Calculated properties

## calcium selenite (CaSeO3) (space group Pnma)
PBE results
volume: 15.0 Å³/atom

## rock-salt baria
PET-MAD-S 1.6 (machine-learned potential) results
volume: 21.3 Å³/atom

## RhPt (space group P4/mmm)
r²SCAN results
volume: 14.5 Å³/atom

## ScHfCu2 (space group P4/mmm)
PET-OMat-S (machine-learned potential) results
volume: 17.1 Å³/atom

## Ti2TaNbSi8 (space group Pm)
r²SCAN results
volume: 14.5 Å³/atom

## Y2AgAuTi4O12 (space group Pm)
PBEsol results
volume: 11.5 Å³/atom

## IrNiGeSi (space group Pmm2)
r²SCAN results
volume: 13.2 Å³/atom

## FeTeS (space group Pmn2_1)
SevenNet-l3i5 (machine-learned potential) results
volume: 17.0 Å³/atom

## CsCl-type CaCd
PBEsol results
volume: 26.8 Å³/atom

## Nb2Mo3 (space group I4/mmm)
r²SCAN results
volume: 16.5 Å³/atom

## Sn2GeSi5 (space group Amm2)
r²SCAN results
volume: 23.7 Å³/atom

## Ti3CN2 (space group P-3m1)
PBEsol results
volume: 9.5 Å³/atom

## VPd3Ni2Si3 (space group Amm2)
PBEsol results
volume: 12.9 Å³/atom

## NiCdSn2 (space group P-3m1)
PET-OMat-S (machine-learned potential) results
volume: 21.9 Å³/atom

## MgCdZn8Se10 (space group Pm)
PET-OMAD-S (machine-learned potential) results
volume: 23.3 Å³/atom

## CuAu-ordered GaAs0.5P0.5 (space group P-4m2)
GFN1-xTB (tight binding) results
volume: 23.2 Å³/atom

## ordered PbS0.25Se0.75 (space group C2/m)
r²SCAN results
volume: 28.8 Å³/atom

## ordered PbSe0.5Te0.5 (space group R-3m)
PBE results
volume: 32.6 Å³/atom

## LiBi (space group P4/mmm)
r²SCAN results
volume: 23.9 Å³/atom

## Fe3Al (space group Fm-3m)
MEAM (force field) results
volume: 11.9 Å³/atom

## HfZr2Se6 (space group C2/m)
PET-OMat-S+D3(BJ) (machine-learned potential) results
volume: 24.3 Å³/atom

## Tl2Ti2AsPSe10 (space group Cm)
LDA results
volume: 26.2 Å³/atom

## Sr3MgSe4 (space group Pm-3m)
rev-vdW-DF2 results
volume: 29.1 Å³/atom

## NiAs-type chromium(II) telluride (space group P6_3/mmc)
MACE-MPA-0 (machine-learned potential) results
volume: 23.3 Å³/atom
measured: volume = 21.31 Å³/atom (diffraction)

## AlGa2N3 (space group P3m1)
PBEsol results
volume: 11.1 Å³/atom

## HfGe2TiO8 (space group I-4)
PBE results
volume: 10.2 Å³/atom

## SiGe (space group P3m1)
PBE results
volume: 22.1 Å³/atom

## TiMoN (space group I-4m2)
PET-MAD-S 1.6 (machine-learned potential) results
volume: 12.0 Å³/atom

## CSi2 (space group C2/m)
non-SCC DFTB (tight binding) results
volume: 15.3 Å³/atom

## Ga2TeSe (space group P-3m1)
PBE+D4 results
volume: 27.1 Å³/atom

## vacancy-ordered double perovskite cesium hexachlorotellurate(IV)
PBE results
volume: 35.2 Å³/atom
measured: volume = 31.65 Å³/atom (diffraction)

## wurtzite aluminum monophosphide
r²SCAN results
volume: 20.5 Å³/atom